Calculated properties

[DFT-r2SCAN] CdGeSTe (space group R3m): density = 5.625 g/cm³, mean distance to the nearest neighbour = 2.688 Å, lattice constant a = 4.107 Å, mean distance from the Ge site to its 6 nearest neighbours = 2.974 Å
[DFT-PBE] Hf4Ge3Sn (space group R3m): density = 10.21 g/cm³, mean distance to the nearest neighbour = 2.735 Å, lattice constant a = 3.849 Å, lattice constant c = 39.97 Å, mean distance from the Hf site to its 4 nearest neighbours = 2.744 Å
[DFT-PBEsol] Cd2Mg6S5Se3 (space group P3m1): density = 3.271 g/cm³, mean distance to the nearest neighbour = 2.483 Å, lattice constant a = 4.109 Å, lattice constant c = 26.66 Å, mean distance from the Mg site to its 4 nearest neighbours = 2.492 Å
[DFT-PBE] Ga2AlBAs4 (space group Pm): density = 4.709 g/cm³, mean distance to the nearest neighbour = 2.294 Å, lattice constant a = 6.427 Å, lattice constant b = 3.872 Å, lattice constant c = 6.759 Å, β of the conventional cell = 90.15 °
[DFT-PBEsol] RuCoPtRh (space group P4mm): density = 14.53 g/cm³, mean distance to the nearest neighbour = 2.580 Å, lattice constant a = 2.664 Å, lattice constant c = 7.372 Å, mean distance from the Rh site to its 12 nearest neighbours = 2.687 Å
[DFT-PBE] NbTiSi2 (space group Pmmm): density = 5.345 g/cm³, mean distance to the nearest neighbour = 2.604 Å, lattice constant a = 3.584 Å, lattice constant b = 3.779 Å, lattice constant c = 4.517 Å, mean distance from the Nb site to its 12 nearest neighbours = 2.811 Å
[DFT-PBEsol] TiPdSi4 (space group R-3m): density = 4.702 g/cm³, mean distance to the nearest neighbour = 2.464 Å, lattice constant a = 3.696 Å, lattice constant c = 23.88 Å, mean distance from the Pd site to its 8 nearest neighbours = 2.520 Å
[DFT-PBE] LiAuS2 (space group P-1), P-1 order with 46% unlike pairs: density = 4.947 g/cm³, mean distance to the nearest neighbour = 2.353 Å, lattice constant a = 6.773 Å, lattice constant b = 7.662 Å, lattice constant c = 7.842 Å
[DFT-PBEsol] Mg3Cu2O5 (space group I4/mmm): density = 5.019 g/cm³, mean distance to the nearest neighbour = 2.077 Å, lattice constant a = 2.979 Å, lattice constant c = 20.88 Å, mean distance from the Cu site to its 6 nearest neighbours = 2.101 Å
[DFT-r2SCAN] Al8C5 (space group R-3m): density = 2.950 g/cm³, mean distance to the nearest neighbour = 2.034 Å, lattice constant a = 6.098 Å, lattice constant c = 14.46 Å, mean distance from the Al site to its first shell of neighbours = 2.069 Å
[DFT-PBE] AlB2-type HfB2 (space group P6/mmm): density = 11.09 g/cm³, mean distance to the nearest neighbour = 2.052 Å, lattice constant a = 3.147 Å, lattice constant c = 3.494 Å, mean distance from the Hf site to its 12 nearest neighbours = 2.521 Å [experimental value: density = 11.2 g/cm³ (hexagonal, theoretical density), a = 3.142, c = 3.476 Å]
[PBE+D3(BJ)] ordered NbS0.5Se1.5 (space group P3m1): density = 6.119 g/cm³, mean distance to the nearest neighbour = 2.549 Å, lattice constant a = 3.390 Å, lattice constant c = 12.40 Å, mean distance from the Nb site to its 6 nearest neighbours = 2.561 Å
[DFT-PBEsol] BeLa3PS4 (space group P-43m), +1% biaxial strain parallel to (001): density = 4.296 g/cm³, mean distance to the nearest neighbour = 2.451 Å, shortest distance from S to its first shell of neighbours = 2.091 Å, longest distance from S to its first shell of neighbours = 2.091 Å, strain normal to the (001) plane = -1.104 %
[DFT-PBEsol] SiTi (space group I-4m2): density = 4.077 g/cm³, lattice constant c = 2.688 Å, mean distance from the Ti site to its 6 nearest neighbours = 2.557 Å [experimental value: SiTi (orthorhombic, Pnma): density = 4.24 g/cm³]
[DFT-PBEsol] Pt3Ni3Pb2 (space group P-4m2): density = 16.09 g/cm³, mean distance to the nearest neighbour = 2.745 Å, lattice constant a = 3.914 Å, lattice constant c = 7.920 Å, mean distance from the Pb site to its 12 nearest neighbours = 2.779 Å
[DFT-r2SCAN] YInN2 (space group R-3m): density = 7.069 g/cm³, mean distance to the nearest neighbour = 2.385 Å
[DFT (LDA)] anatase-type SnO2 (space group I41/amd): density = 6.194 g/cm³, mean distance to the nearest neighbour = 2.047 Å, lattice constant a = 3.979 Å, lattice constant c = 10.21 Å, mean distance from the Sn site to its 6 nearest neighbours = 2.055 Å [experimental value: SnO2 (cassiterite, P42/mnm): density = 6.9 g/cm³ (specific gravity)]
[DFT-PBE] hexagonal YH3O3: density = 3.753 g/cm³, mean distance to the nearest neighbour = 1.180 Å, lattice constant a = 6.356 Å, lattice constant c = 3.539 Å, mean distance from the Y site to its 15 nearest neighbours = 2.572 Å [experimental value: density = 3.81 g/cm³ (hexagonal), a = 6.24, c = 3.53 Å (Y(OH)3 type)]
[DFT-PBE] KInSn (space group F-43m): density = 4.374 g/cm³, mean distance to the nearest neighbour = 3.227 Å, lattice constant a = 7.453 Å, mean distance from the K site to its 4 nearest neighbours = 3.227 Å
[DFT-PBEsol] NbRe3 (space group P2/m): density = 17.78 g/cm³, mean distance to the nearest neighbour = 2.659 Å, lattice constant a = 2.720 Å, lattice constant b = 4.393 Å, lattice constant c = 5.183 Å, β of the conventional cell = 100.7 °
[DFT-PBEsol] NaLiBi2O6 (space group R32): density = 7.080 g/cm³, mean distance to the nearest neighbour = 2.083 Å, lattice constant a = 5.601 Å, lattice constant c = 14.09 Å, mean distance from the Na site to its 3 nearest neighbours = 2.187 Å
[DFT-PBEsol] Mo6CoAg (space group Pm-3), -0.8% biaxial strain parallel to (001): density = 10.52 g/cm³, mean distance to the nearest neighbour = 2.461 Å, shortest distance from Co to its first shell of neighbours = 2.710 Å, longest distance from Co to its first shell of neighbours = 2.736 Å, strain normal to the (001) plane = 0.519 %
[DFT-PBE] La2O3 (space group P6/mmm), initialized in the P321 phase: density = 4.692 g/cm³, mean distance to the nearest neighbour = 2.465 Å, lattice constant a = 6.367 Å, lattice constant c = 3.285 Å, shortest distance from La to another atom = 2.465 Å [experimental value: La2O3 (P-3m1): density = 6.51 g/cm³ (approximate)]
[DFT-PBE] HfGa (space group P-6m2): density = 10.50 g/cm³, mean distance to the nearest neighbour = 2.939 Å, lattice constant a = 3.124 Å, lattice constant c = 4.642 Å, mean distance from the Ga site to its 12 nearest neighbours = 3.032 Å